Calculated properties

DFT (PBEsol) run on Ti₄V (I4/m, tetragonal) (remark: without LO-TO splitting) finished: highest-frequency Γ mode without LO–TO splitting = 224 1/cm
DFT (PBEsol) run on Hf₂Ge (I4/mcm, tetragonal), -1% strain applied along the [110] axis (remark: without LO-TO splitting) finished: highest-frequency Γ mode without LO–TO splitting = 259 1/cm
hybrid DFT (HSE06) run on cubic BaFeO₃, 1.5 GPa (remark: without LO-TO splitting) finished: highest-frequency Γ mode without LO–TO splitting = 455 1/cm
HSE06+D3 run on MgOCl (C2/m, monoclinic) (remark: without LO-TO splitting) finished: highest-frequency Γ mode without LO–TO splitting = 1029 1/cm
DFT (r2SCAN) run on KNa₂BiBr₆ (R3, rhombohedral) (remark: without LO-TO splitting) finished: highest-frequency Γ mode without LO–TO splitting = 166 1/cm
DFT (PBEsol) run on TaRh₂ (Cmcm, orthorhombic), biaxial ε_∥ = -1.2%, (010) plane (remark: without LO-TO splitting) finished: highest-frequency Γ mode without LO–TO splitting = 236 1/cm
DFT (r2SCAN) run on MnRhCoSi (F-43m, cubic) (remark: without LO-TO splitting) finished: highest-frequency Γ mode without LO–TO splitting = 286 1/cm
DFT (r2SCAN) run on Y₃As₂ (R-3m, rhombohedral) (remark: without LO-TO splitting) finished: highest-frequency Γ mode without LO–TO splitting = 204 1/cm
DFT (PBEsol) run on Ti₂Mo (Cmcm, orthorhombic) (remark: without LO-TO splitting) finished: highest-frequency Γ mode without LO–TO splitting = 262 1/cm
LC-ωPBE run on Ga₂Sc₃N₅ (C2/m, monoclinic) (remark: without LO-TO splitting) finished: highest-frequency Γ mode without LO–TO splitting = 741 1/cm
AM05 run on Li₃AsO₄ (I-42m, tetragonal) (remark: without LO-TO splitting) finished: highest-frequency Γ mode without LO–TO splitting = 737 1/cm; vs lab value: Li3AsO4 (Pnma): highest zone-centre phonon = 888 cm⁻¹ (powder, infrared absorption)
DFT (PBEsol) run on ScAl₃N₄ (P3m1, trigonal), biaxial ε_∥ = -0.5%, (0001) plane (remark: without LO-TO splitting) finished: highest-frequency Γ mode without LO–TO splitting = 800 1/cm
DFT (PBEsol) run on WZ InAs, biaxial ε_∥ = -4.5%, (0001) plane (remark: without LO-TO splitting) finished: highest-frequency Γ mode without LO–TO splitting = 228 1/cm; vs lab value: InAs (P63mc): highest zone-centre phonon = 217.2 cm⁻¹ (nanostructure, 78 K, Raman scattering)
DFT (PBEsol) run on TaNbSi₄ (Cm, monoclinic) (remark: without LO-TO splitting) finished: highest-frequency Γ mode without LO–TO splitting = 393 1/cm
DFT (PBEsol) run on MgLaNO (P4/mmm) (remark: without LO-TO splitting) finished: highest-frequency Γ mode without LO–TO splitting = 483 1/cm
vdW-DF2 run on Cs₂SnCl₄Br₂ (C2/m, monoclinic) (remark: without LO-TO splitting) finished: highest-frequency Γ mode without LO–TO splitting = 240 1/cm